{"compound": "MoB₃", "space_group": "R3̄m", "method": "BLYP", "volume [Å³ per atom]": 9.5}
{"compound": "InTe", "space_group": "Immm", "method": "PBEsol", "volume [Å³ per atom]": 29.0, "measured": "InTe (Fm-3m): volume 29.22 Å³/atom (diffraction)"}